First-principles data

Calculations on Co₄Pd₃Ni (Immm) with r²SCAN yield a lattice constant a of 3.640 Å, a lattice constant b of 3.770 Å, a lattice constant c of 14.61 Å, a density of 10.16 g/cm³ and a mean distance to the nearest neighbour of 2.521 Å.
Calculations on YGaSnSi (P4/mmm) (+3% biaxial strain in the (110) plane) with r²SCAN yield a lattice constant a of 4.345 Å, a lattice constant c of 9.371 Å, a density of 5.739 g/cm³, a mean distance to the nearest neighbour of 2.897 Å, a shortest distance from Sn to its first shell of neighbours of 3.003 Å and a longest distance from Sn to its first shell of neighbours of 3.644 Å.
Calculations on BaSrBi₂O₆ (Cm) with r²SCAN yield a lattice constant a of 10.51 Å, a lattice constant b of 6.112 Å, a lattice constant c of 6.146 Å, a density of 7.594 g/cm³, a mean distance to the nearest neighbour of 2.238 Å and a β of the conventional cell of 125.1 °.
Calculations on Mo₂O₂ICl₇ (P1) (-1.5% biaxial strain in the (100) plane) with r2SCAN+rVV10 yield a lattice constant a of 6.310 Å, a lattice constant b of 6.399 Å, a lattice constant c of 7.816 Å, a density of 3.518 g/cm³, a mean distance to the nearest neighbour of 2.132 Å and a shortest distance from O to its first shell of neighbours of 1.706 Å.
Calculations on Ni₅Cu₇ (P3m1) (-2.4% biaxial strain in the (0001) plane) with GGA-PBEsol yield a lattice constant a of 2.424 Å, a lattice constant c of 24.89 Å, a density of 9.681 g/cm³, a mean distance to the nearest neighbour of 2.424 Å, a shortest distance from Ni to its first shell of neighbours of 2.424 Å and a longest distance from Ni to its first shell of neighbours of 2.502 Å.
Calculations on Cs₂PbHgCl₆ (Fm3̄m) (-1.2% uniaxial strain along [111]) with HSE yield a lattice constant a of 11.02 Å, a density of 4.405 g/cm³, a mean distance to the nearest neighbour of 2.925 Å, a shortest distance from Cl to its first shell of neighbours of 2.671 Å, a longest distance from Cl to its first shell of neighbours of 2.837 Å and a mean transverse strain of 0.435 %.
With r²SCAN, we obtain for La₃Ni₂N₆ (I4/mmm) (at 6 GPa) a lattice constant a of 3.770 Å, a lattice constant c of 19.93 Å, a density of 7.249 g/cm³, a mean distance to the nearest neighbour of 2.042 Å, a shortest distance from La to its first shell of neighbours of 2.417 Å and a longest distance from La to its first shell of neighbours of 2.684 Å.
Calculations on FePd2Ni5 (I4/mmm) (at 6 GPa) with GGA-PBEsol yield a lattice constant a of 3.613 Å, a lattice constant c of 13.87 Å, a density of 10.31 g/cm³, a mean distance to the nearest neighbour of 2.451 Å, a shortest distance from Fe to its first shell of neighbours of 2.416 Å and a longest distance from Fe to its first shell of neighbours of 2.555 Å.
Calculations on Ni₂AuCuIn₈ (P422) with r²SCAN yield a lattice constant a of 6.645 Å, a lattice constant c of 5.311 Å, a density of 9.180 g/cm³, a mean distance to the nearest neighbour of 2.696 Å, a shortest distance from Cu to its first shell of neighbours of 2.655 Å and a longest distance from Cu to its first shell of neighbours of 2.920 Å.
With r2SCAN+D3(BJ), we obtain for Hg₃GeO₄ (P1) a lattice constant a of 5.185 Å, a lattice constant b of 5.523 Å, a lattice constant c of 5.715 Å, a density of 8.854 g/cm³, a mean distance to the nearest neighbour of 1.895 Å and a shortest distance from Ge to its first shell of neighbours of 1.738 Å.
Calculations on ordered SiS₁.₅Se₀.₅ (P1) (Cm order) with HSE06+D3 yield a lattice constant a of 5.638 Å, a lattice constant b of 5.608 Å, a lattice constant c of 6.505 Å, a density of 2.356 g/cm³ and a mean distance to the nearest neighbour of 2.151 Å.
With GGA-PBEsol, we obtain for Cd₄Cu₂S₅O (C2/m) (at 7.5 GPa) a lattice constant a of 5.377 Å, a lattice constant b of 13.76 Å, a lattice constant c of 5.388 Å, a density of 6.376 g/cm³, a mean distance to the nearest neighbour of 2.268 Å and a shortest distance from S to its first shell of neighbours of 2.236 Å.
Calculations on NbRu₃ (I4/mmm) (-2.4% uniaxial strain along [001]) with r²SCAN yield a lattice constant a of 3.895 Å, a lattice constant c of 7.644 Å, a density of 11.35 g/cm³, a mean distance to the nearest neighbour of 2.728 Å, a shortest distance from Nb to its first shell of neighbours of 2.728 Å and a longest distance from Nb to its first shell of neighbours of 2.754 Å.
With GGA-PBEsol, we obtain for Fe₃Co₂PtNi₆ (Pm) a lattice constant a of 5.029 Å, a lattice constant b of 3.483 Å, a lattice constant c of 7.948 Å, a density of 10.44 g/cm³, a mean distance to the nearest neighbour of 2.443 Å and a β of the conventional cell of 108.0 °.
With r²SCAN, we obtain for Ga₅AlP₂Sb₄ (C2) (-0.8% biaxial strain in the (001) plane) a lattice constant a of 17.49 Å, a lattice constant b of 5.874 Å, a lattice constant c of 5.945 Å, a density of 5.028 g/cm³, a mean distance to the nearest neighbour of 2.467 Å and a shortest distance from P to its first shell of neighbours of 2.385 Å.
With GGA-PBEsol, we obtain for L10 CoPt (P4/mmm) (spins parallel) a lattice constant a of 2.657 Å, a lattice constant c of 3.658 Å, a density of 16.33 g/cm³ and a mean distance to the nearest neighbour of 2.622 Å. Measurements on CoPt (P4/mmm) find a = 2.691, c = 3.684 Å (diffraction). Measurements on CoPt (phase not stated) find a density of 15.7 g/cm³ (X-ray density).
With r²SCAN, we obtain for Cd₅Hg₃Se₆Te₂ (R3m) (+0.75% uniaxial strain along [1-100]) a lattice constant a of 4.449 Å, a lattice constant c of 86.45 Å, a density of 6.402 g/cm³, a mean distance to the nearest neighbour of 2.690 Å, a longest distance from Te to its first shell of neighbours of 2.839 Å and a mean transverse strain of -0.278 %.
Calculations on Mn₂CoGe (F4̄3m) (at 8 GPa) with r²SCAN (remark: doubtful) yield a lattice constant a of 5.689 Å, a density of 8.709 g/cm³, a mean distance to the nearest neighbour of 2.463 Å, a shortest distance from Co to its first shell of neighbours of 2.463 Å and a longest distance from Co to its first shell of neighbours of 2.463 Å. When Mn2CoGe (F-43m) at ambient pressure is measured, a = 5.8 Å (polycrystal, powder XRD).
Calculations on carbon disulphide (Cmce) with HSE06+D3 yield a lattice constant a of 6.630 Å, a lattice constant b of 5.523 Å, a lattice constant c of 9.699 Å, a density of 1.424 g/cm³, a mean distance to the nearest neighbour of 1.543 Å and a shortest distance from C to its first shell of neighbours of 1.543 Å. When CS2 (Cmce) is measured, a = 6.344, b = 5.524, c = 8.997 Å (single crystal, 143 K, single-crystal X-ray diffraction, on the paper's own axes) and the density is 1.554 g/cm³.
With rev-vdW-DF2, we obtain for Hf₃Ti₂Se₉Te (P3m1) (at 1.5 GPa) a lattice constant a of 3.648 Å, a lattice constant c of 30.16 Å, a density of 7.022 g/cm³, a mean distance to the nearest neighbour of 2.629 Å, a shortest distance from Ti to its first shell of neighbours of 2.533 Å and a longest distance from Ti to its first shell of neighbours of 2.788 Å.
Calculations on CoPt₅Si₃ (I4̄m2) with GGA-PBEsol yield a lattice constant a of 3.959 Å, a lattice constant c of 16.81 Å, a density of 14.10 g/cm³ and a mean distance to the nearest neighbour of 2.405 Å.
With GGA-PBEsol, we obtain for Mn₅Ga (Cmmm) (-0.5% biaxial strain in the (001) plane) a lattice constant a of 3.798 Å, a lattice constant b of 9.109 Å, a lattice constant c of 3.831 Å, a density of 8.631 g/cm³, a mean distance to the nearest neighbour of 2.374 Å and a shortest distance from Ga to its first shell of neighbours of 2.495 Å.
With HSE, we obtain for KAlTe₂ (P4₂/m) (+3% biaxial strain in the (001) plane) a lattice constant a of 8.149 Å, a lattice constant c of 6.330 Å, a density of 2.538 g/cm³, a mean distance to the nearest neighbour of 2.852 Å, a shortest distance from K to its first shell of neighbours of 3.539 Å and a longest distance from K to its first shell of neighbours of 4.371 Å.
With r²SCAN, we obtain for B-tantalum(V) oxide a lattice constant a of 12.85 Å, a lattice constant b of 4.873 Å, a lattice constant c of 5.542 Å, a density of 8.713 g/cm³, a mean distance to the nearest neighbour of 1.896 Å and a β of the conventional cell of 103.8 °. Measurements on it find a = 12.785, b = 4.854, c = 5.528 Å (X-ray powder diffraction, on the paper's own axes). Measurements on Ta2O5 (phase not stated) find a density of 8.2 g/cm³ (given as specific gravity).